Task: estimate the PET-OMAD-S (machine-learned potential) result for tetragonal ordered Nb0.8Ta0.2C (space group No. 87).
Answer: elastic stiffness constant C44 103.2 GPa, Poisson's ratio (Hill) 0.285, vL (polycrystal) 7.066 km s⁻¹, shear sound speed (polycrystalline) 3.873 km s⁻¹ and Debye temperature (elastic) 577.9 K

Q: What does MACE-MPA-0 (machine-learned potential) give for monoclinic Ca4Al2Ge2AsP (space group No. 6)?
A: The arithmetic mean of the Voigt and Reuss shear moduli is 22.58 GPa, the VRH-averaged elastic modulus E is 58.22 GPa, the Poisson's ratio (Hill) is 0.289, the vL (polycrystal) is 4.905 km s⁻¹, the shear sound speed (polycrystalline) is 2.671 km s⁻¹ and the Debye temperature (elastic) is 305.7 K.

Task: estimate the MACE-MPA-0 (machine-learned potential) result for orthorhombic YLuAu2In4 (space group No. 38).
Answer: K0 76 GPa

Q: What does DFT-LDA give for rhombohedral SrPdCuZn (space group No. 160)?
A: The average DOS within approximately ±0.2 eV of the Fermi level is 0.415 states/eV per atom and the mean Fermi speed is 6.702 10⁵ m/s.

Q: What does r2SCAN+rVV10 give for hexagonal W2TiTe6 (space group No. 187)?
A: The calculated electronic band gap is 0.0 eV.

Q: What does optPBE-vdW give for Ti2ZrSe5Te (space group P3m1) (-1.5% biaxial strain in the (0001) plane)?
A: The average DOS within approximately ±0.2 eV of the Fermi level is 0.305 states/eV per atom, the strain energy per atom is 4.014 meV per atom and the half-trace of the in-plane stress tensor (compression negative) is -1.634 GPa.

Q: What does HSE give for cubic SnO2 (space group No. 227) (-1.2% uniaxial strain along [110])?
A: The mass density is 5.657 g/cm³, the average nearest-neighbor distance ⟨dNN⟩ is 2.085 Å, the minimum first-shell distance around O is 2.082 Å, the maximum distance from O to its first-shell neighbors is 2.094 Å and the average lateral strain is 0.280 %.
In the lab, unstrained SnO2 (tetragonal, hexagonal or orthorhombic) shows a density of 6.95 g/cm³.

Q: What does r²SCAN give for hexagonal Sc3CoIn (space group No. 194) (-2.4% uniaxial strain along [1-100])?
A: The average DOS within approximately ±0.2 eV of the Fermi level is 0.859 states/eV per atom, the strain energy per atom is 3.131 meV per atom and the tension-positive uniaxial stress is -2.009 GPa.

Q: What does HSE give for rhombohedral LuSc3O6 (space group No. 148)?
A: The cell volume per atom is 13 Å^3/atom.

Task: estimate the rVV10 result for monoclinic Zr2TaS6 (space group No. 12).
Answer: cell volume per atom 22 Å^3/atom

Task: estimate the SOGGA11 result for monoclinic Ba2Pt2Au2BiAsSn2 (space group No. 6).
Answer: cell volume per atom 25 Å^3/atom

Task: estimate the r²SCAN result for P3Cl14Br (space group I4/m) (-1% uniaxial strain along [110]).
Answer: calculated minimum direct band gap 2.170 eV

Q: What does SevenNet-l3i5 (machine-learned potential) give for monoclinic NiPtTe10 (space group No. 12) (-2% biaxial strain in the (001) plane)?
A: The cell volume per atom is 29 Å^3/atom.

Q: What does ωB97X give for tetragonal O (space group No. 136) (at 3 GPa)?
A: The maximum site-projected spin moment is 0.837 Bohr magnetons.

Task: estimate the r2SCAN+SOC result for trigonal Ta2N (space group No. 162) (+2.4% uniaxial strain along [1-100]).
Answer: cell volume per atom 13 Å^3/atom

Q: What does GFN1-xTB (tight binding) give for nevskite (BiSe) (+0.75% uniaxial strain along [1-100])?
A: The cell volume per atom is 27 Å^3/atom.
Experiment gives unstrained BiSe (Fm-3m) a volume of 26.87 Å³/atom (diffraction).

Task: estimate the GGA-PBEsol result for tetragonal FrMnAs (space group No. 129).
Answer: lowest optical phonon frequency at Γ (imaginary shown as negative) 36.35 cm^-1

Task: estimate the DFT-LDA result for ZrInAl2 (space group P4/mmm) (remark: doubtful).
Answer: mean Fermi speed 6.252 10⁵ m/s

Task: estimate the SCAN+rVV10 result for tetragonal ordered Mg0.25Zn0.75Se (space group No. 115).
Answer: enthalpy of formation -0.9 eV/atom

Q: What does GGA-PBEsol give for cubic TiAuNiGa (space group No. 216) (on the lattice of TiPdNiGa) (remark: doubtful: differences from other cells or methods may come from unequal k-meshes, smearings or other settings)?
A: The elastic stiffness constant C11 is 203.8 GPa, the elastic stiffness constant C12 is 225.3 GPa and the elastic stiffness constant C44 is 76.56 GPa.

Q: What does HSE give for tetragonal Fr2AsOF5 (space group No. 107) (-1.6% uniaxial strain along [110])?
A: The calculated minimum direct band gap is 5.266 eV.

Q: What does HSE give for CuHg2GaSe3S (space group Cc) (remark: doubtful: it includes the strain energy of another functional's geometry)?
A: The energy relative to the Cm ordering with 67% unlike pairs is -0.956 meV per atom.

Task: estimate the HSE result for Ca5MgTe5S (space group Cm) (+0.75% biaxial strain in the (100) plane).
Answer: calculated minimum direct band gap 2.857 eV, direction-averaged hole mass mh (harmonic mean) 0.407 m_e, strain energy per atom 0.746 meV per atom and half-trace of the in-plane stress tensor (compression negative) 0.564 GPa

Task: estimate the HSE result for rhombohedral CaSiF6 (space group No. 148) (-2% uniaxial strain along [0001]).
Answer: calculated electronic band gap 9.8 eV